Calculated properties

perovskite CaZrS3 (space group Pnma) by r²SCAN => volume 22.3 Å^3/atom
InTaSe2 (space group P-6m2) by r²SCAN+rVV10 => volume 23.4 Å^3/atom
Mg3In2S6 (space group R3) by r²SCAN => volume 24.8 Å^3/atom
pyrite-type rhodium diselenide by r²SCAN => volume 18.4 Å^3/atom [experiment: volume = 17.84 Å³/atom (diffraction)]
Zn6VO4(PO4)3 (space group P1) by r²SCAN => volume 12.5 Å^3/atom
TiIr3Al2 (space group P4/mmm) by r²SCAN => volume 13.9 Å^3/atom
pentasodium aluminate (space group Pbca) by r²SCAN0 => volume 12.9 Å^3/atom [experiment: volume = 13.29 Å³/atom (diffraction)]
In3AlO6 (space group R3) by r²SCAN => volume 11.5 Å^3/atom
Ti₂NbBi (space group P4/mmm) by r²SCAN => volume 18.9 Å^3/atom
LaC (space group P1̄) by r²SCAN => volume 25.3 Å^3/atom
BaPtSi (space group P213) by r²SCAN => volume 24.8 Å^3/atom
TlCuTiS₃ (space group P2₁/m) by r²SCAN+rVV10 => volume 20.2 Å^3/atom
Sc5GaS4 (space group I4/m) by r²SCAN => volume 18.4 Å^3/atom
Pb₂YSbO₆ (space group C2/c) by r²SCAN => volume 14.5 Å^3/atom [experiment: volume = 14.33 Å³/atom (300 K, diffraction)]
PrIr₃Be₂ (space group P6/mmm) by r²SCAN => volume 14.9 Å^3/atom
HfZr₂C (space group R3̄m) by r²SCAN => volume 18.6 Å^3/atom